First-principles data

* CoTi3V4S14 [P3]: DFT-r2SCAN E<sub>f</sub> -1.2 eV per atom
* CrBe31C16 [I-43m]: DFT-r2SCAN volume 7 Å³ per atom
* KGd<sub>3</sub>S<sub>4</sub>F<sub>2</sub> [No. 164]: PBEsol, at the ground state's structure estimated energy separation from the Ce³⁺ 5d state to the conduction band minimum 0.30 eV
* NaGdGe38Se8S32 [P-1], pH: 7: a Pourbaix diagram (r2SCAN, with tabulated energies of ions and oxides) ΔG<sub>pbx</sub> (pH 7, 1.23 V) 5.37 eV per atom, fraction of non-O, non-H atoms dissolved or released as gas at pH 7 and 1.23 V 100 %, PBR based on oxygen-containing solid products (pH 7, 1.23 V) 0.0
* HfPtGe [No. 186]: DFT-r2SCAN volume 18 Å³ per atom
* GaWO4F [C2/c, No. 15]: DFT-r2SCAN volume 15 Å³ per atom
* Na<sub>4</sub>Pt<sub>3</sub>Bi<sub>2</sub> [No. 189]: DFT-r2SCAN modulus of rigidity 15 GPa, Young's modulus (Y) 42 GPa
* KHf<sub>3</sub>V<sub>8</sub>O<sub>24</sub> [No. 1]: DFT-HSE06 magnetization M 0.1 μB per atom